A (001) slab of Fe3Pt2Pd (space group #10) (film thickness 19.6 Å) was studied in DFT (r2SCAN) (remark: doubtful: it includes the strain energy of another functional's geometry), where its surface energy equals 1.8 J/m².

Hf2TaSSe5 (space group #8) was studied in rVV10, where its near-Fermi-level density of states (DOS, window half-width ≈ 0.2 eV) equals 0.345 states/eV per atom, its modulus of rigidity (Hill average) equals 25.12 GPa, its Young's modulus E in the Hill approximation equals 61.92 GPa and its polycrystalline Poisson's ratio ν (Hill average) equals 0.233.

Bi_Ti in TiS3 (space group #11) (1 out of 8) was studied in B3PW91 (remark: doubtful: a hybrid seldom loses a moment, so this one has probably kept a false state from its start), where its theoretical largest energy gap near the Fermi level equals 1.292 eV, its theoretical ε(lowest unoccupied) − ε(highest occupied) equals 0.000 eV, its total magnetization of the cell equals 0.000 μB and its maximum atom-resolved spin moment equals 0.000 μB. Experimentally, undoped TiS3 (P21/m) has a band gap of 1.07 eV (optical absorption).

Within mBEEF, a nanosheet of Mo2SSe2Te (remark: doubtful) is found to have an electron affinity χ of 3.8 eV.

Within HSE06@PBE, Mg3Zn4Cd2Se9 (space group #8) is found to have a theoretical energy band gap of 2.3 eV.

V_Ga^{0} (next to 2 As, 1 P and 1 Sb) in Ga4P2AsSb (space group #6) (32-atom supercell, referenced to the pure elements) was studied in r2SCAN+SOC (remark: doubtful), where its E_form equals 2.5 eV.

A (110) thin film of MgScAu2 (thickness ≈ 9 Å, Zn substituted for the outermost Au) was studied in DFT (r2SCAN), where its near-Fermi-level density of states (DOS, window half-width ≈ 0.2 eV) equals 0.639 states/eV per atom.

Within hybrid DFT (HSE06), Ba4AuAg2 (space group #12) (remark: doubtful: it includes the strain energy of another functional's geometry) is found to have a formation energy from the elements of -0.3 eV atom⁻¹.

Pb_Ga (site 1 of 3) in InGa3TeS3 (space group #156) (1 out of 12) was studied in rVV10, where its theoretical ε(lowest unoccupied) − ε(highest occupied) equals 0.000 eV.

Within HSE12s, NaCNS (space group #62) is found to have a theoretical largest energy gap near the Fermi level of 5.415 eV and a theoretical ε(lowest unoccupied) − ε(highest occupied) of 5.415 eV.

The (100) surface of Ga3NAsSb (space group Imm2) (5.6 Å film) was studied in DFT (r2SCAN), where its electron affinity χ equals 4.6 eV.

VNbW2O10 (space group #99) was studied in TM, where its maximum atom-resolved spin moment equals 0.802 μB.

A (001) thin film of Zr3NbBi (≈11-Å-thick layer with the outermost Bi substituted by As, indices in the ordered crystal's lattice basis) was studied in DFT (PBEsol), where its near-Fermi-level density of states (DOS, window half-width ≈ 0.2 eV) equals 1.253 states/eV per atom.

Within hybrid DFT (HSE06), a (100) slab of Ti6MoCu (space group #139) (film thickness 4.3 Å) is found to have a near-Fermi-level density of states (DOS, window half-width ≈ 0.2 eV) of 0.794 states/eV per atom.

Within DFT (r2SCAN), Ba_La in La2Ir3CoSi4 (space group #115) (1 out of 6) is found to have a near-Fermi-level density of states (DOS, window half-width ≈ 0.4 eV) of 0.464 states/eV per atom.

Within DFT (PBEsol), a (101) thin film of Fe8N (thickness ≈ 8 Å, Mn substituted for the outermost Fe) is found to have a net spin moment of 2.1 μB per atom.

Y9ZnGa2 (space group #65) was studied in AM05, where its near-Fermi-level density of states (DOS, window half-width ≈ 0.4 eV) equals 1.238 states/eV per atom.

Within SevenNet-l3i5 (machine-learned potential), SrOs2O6 (space group #162) is found to have a modulus of rigidity (Hill average) of 29.06 GPa, a Young's modulus E in the Hill approximation of 77.95 GPa, a stiffness matrix element C11 of 175.1 GPa, a stiffness matrix element C12 of 109.6 GPa, a stiffness matrix element C13 of 46.47 GPa and a stiffness matrix element C33 of 79.52 GPa.

Ca_Nb in Sr2AlNbO6 (space group #225) (1 out of 4) was studied in DFT (r2SCAN), where its a-axis lattice constant equals 7.882 Å, its mean dopant-site bond length (CN = 6) equals 2.172 Å and its change in average atomic volume equals 3.633 %.

C_i^{0} in RhPd2In4 (space group #139) (supercell of 28 atoms) was studied in DFT (r2SCAN), where its largest atomic shift in the host crystal equals 0.082 Å.

A neutral N interstitial in B3N2As (space group P3m1) (48-atom cell) was studied in hybrid DFT (HSE06), where its near-Fermi-level density of states (DOS, window half-width ≈ 0.4 eV) equals 0.036 states/eV per atom.

V_Pt^{0} (site 4 of 4) in CoPt9Cu2 (space group #123) (48-atom supercell, referenced to the pure elements) was studied in DFT (r2SCAN), where its E_form equals 1.6 eV.

Within r2SCAN+SOC, a (001) slab of NaCl-type ScAs (film thickness 8.1 Å) (remark: doubtful: it includes the strain energy of another functional's geometry) is found to have a surface energy of 0.8 J/m².

Within DFT (LDA), SrPb2O2Br2 (space group #2) is found to have a volume per atom of 24 Å³ per atom.